DFT results

rhombohedral Mg4NiAu2 [R-3m, no. 166], Au_Ni^{×}, supercell of 28 atoms | r2SCAN | electronic density of states near the Fermi level (within about 0.4 eV): 0.317 states/eV per atom
triclinic ordered Zr0.75Ti0.25N [P-1, no. 2], C_N (next to 1 Ti and 5 Zr), 1 out of 16 | r2SCAN | substitution energy E_sub: 1.51 eV
L10 NbIr, Al_Nb, Al doping level: 12.5% | PBEsol | electronic density of states near the Fermi level (within about 0.4 eV): 0.632 states/eV per atom
tetragonal TiNi2Si3 [I4/mmm, no. 139], (101) face, 11.0 Å thick | optPBE-vdW | electronic density of states near the Fermi level (within about 0.2 eV): 0.486 states/eV per atom
tetragonal Mg2Au2Ag [P4/mbm, no. 127], V_Au^{×}, 30-atom host supercell, chemical potentials taken from the elemental phases | PBEsol | formation enthalpy: 0.82 eV
chalcopyrite MgSiAs2 [I-42d], V substituting for Mg, 1 in 10 | mTASK | calculated largest energy gap near the Fermi level: 1.030 eV | calculated highest occupied to lowest unoccupied eigenvalue gap: 0.000 eV [experimental value: undoped MgSiAs2 (I-42d): band gap = 1.83 eV]
rhombohedral CuGePS [R3m, no. 160], (11-20) face, 5.6 Å thick | r2SCAN | electronic density of states near the Fermi level (within about 0.2 eV): 0.341 states/eV per atom
trigonal YSc2S3 [P-3m1, no. 164], V_Y^{×}, supercell of 24 atoms | PBEsol | electronic density of states near the Fermi level (within about 0.4 eV): 0.426 states/eV per atom
Fr2SnI4, slab model of the (100) surface, about 12 Å thick, orientation given in the ordered crystal's axes, with bromine in place of the outermost iodine | HSE06 | IP: 5.05 eV
trigonal Rb2MgFeH6 [P-3m1, no. 164], V_H^{×}, supercell of 60 atoms | r2SCAN | calculated largest energy gap near the Fermi level: 0.989 eV | calculated highest occupied to lowest unoccupied eigenvalue gap: 0.989 eV
orthorhombic ScGa2N3 [Cmc21, no. 36], (110) face, 9.7 Å thick | LDA | calculated E_gap: 2.20 eV
tetragonal Gd2Pd2In [P4/mbm, no. 127], (100) face, 3.8 Å thick | HSE06 | calculated E_gap: 0.00 eV
trigonal Ta3MoC2 [P3m1, no. 156], V_C^{×} (next to 3 Mo and 3 Ta), supercell of 24 atoms | v2-sregTM | electronic density of states near the Fermi level (within about 0.4 eV): 0.495 states/eV per atom
tetragonal CdZn4Se4Te [I-4m2, no. 119], (100) face, 4.1 Å thick | r2SCAN | surface energy: 0.31 J/m2
cubic TaNbVW [F-43m, no. 216], (110) face, 9.0 Å thick | HSE06 | WF: 4.78 eV
tetragonal La5PtZn4 [P4/mmm, no. 123] | PET-OMat-S (machine-learned potential) | volume per atom: 26.3 Å³/atom
HgBiAs, (11-20) film, about 8 Å thick, with Cd for the outermost Hg | PBEsol | calculated Eg (direct): 0.481 eV
MnSbSe2Br [Pnma], (010) surface, 7.9 Å film | LDA (remark: not the ground state) | IP: 5.34 eV
In6NP5 [Pmm2], Fe substituting for In (site 4 of 4), 1 in 12 | HSE06 (remark: doubtful: it includes the strain energy of another functional's geometry) | substitution energy E_sub: 0.94 eV
tetragonal CaMgAgInSe4 [I-4, no. 82] | r2SCAN | hole effective mass (harmonic mean over directions): 0.743 m_0 | Hill-averaged shear modulus GH: 9.72 GPa | aggregate Young's modulus Y (VRH): 27.17 GPa | enthalpy of mixing ΔH_mix from the I-42m end members Mg2AgInSe4 and Ca2AgInSe4: -1.805 meV/atom | Poisson's ratio νH in the Hill approximation: 0.398 | longitudinal acoustic velocity (polycrystalline average): 3.665 km s⁻¹
Nb2Rh5Pt5 [C2/m], (100) surface, 5.2 Å film | HSE06 | calculated E_gap: 0.00 eV
monoclinic HfH2Se2 [C2/m, no. 12], (110) face, 13.2 Å thick | HSE06 | calculated E_gap: 1.85 eV
orthorhombic ordered Hg0.5Zn0.5Te [Pmn21, no. 31], Sb_Te (next to 3 Hg and 1 Zn), 1 out of 16 | r2SCAN | cell length a: 4.455 Å | cell length b: 8.957 Å | c: 6.353 Å | avg. dopant–NN distance (4 neighbors): 2.679 Å | atomic volume change ΔΩ/Ω0: -0.310 %
ScI3, Lu substituting for Sc in a sheet, 1 in 8 | PET-OMat-S (machine-learned potential) | substitution energy E_sub: -0.47 eV
SrLaNiO4 [I4mm], (100) surface, 3.8 Å film | HSE12 | maximum local spin moment: 0.982 Bohr magnetons
tetragonal Cs3RbPd2H8 [P-4, no. 81] | mBEEF | enthalpy of mixing ΔH_mix from the P42/mnm end members Cs2PdH4 and Rb2PdH4: 2.926 meV/atom
cubic MgIrAgIn [F-43m, no. 216] | HSE06 (remark: doubtful: it includes the strain energy of another functional's geometry) | enthalpy of formation: -0.25 eV/atom
tetragonal Y2FeZnC [P4/mmm, no. 123], Y_Zn^{×}, supercell of 30 atoms | PBEsol (remark: doubtful) | net magnetic moment of the simulation cell (spin only): 0.296 Bohr magnetons
tetragonal NaAg2Cl3 [I4/mmm, no. 139], I_Cl (next to 5 Ag and 1 Na), 1 out of 15 | PET-MAD-S 1.6 (machine-learned potential) | substitution energy E_sub: 0.68 eV
NaAgTl2F6 [R3], Cl substituting for F (2-fold site), 1 in 18 | OFR2 (remark: doubtful: it includes the strain energy of another functional's geometry) | substitution energy E_sub: 1.25 eV
MgPt2Ga [I4/mmm], neutral Mg vacancy, 32-atom cell, from the pure elements | r2SCAN | formation enthalpy: 1.60 eV
TaW3GeSi7 [P4mm] | r2SCAN | electronic density of states near the Fermi level (within about 0.4 eV): 0.221 states/eV per atom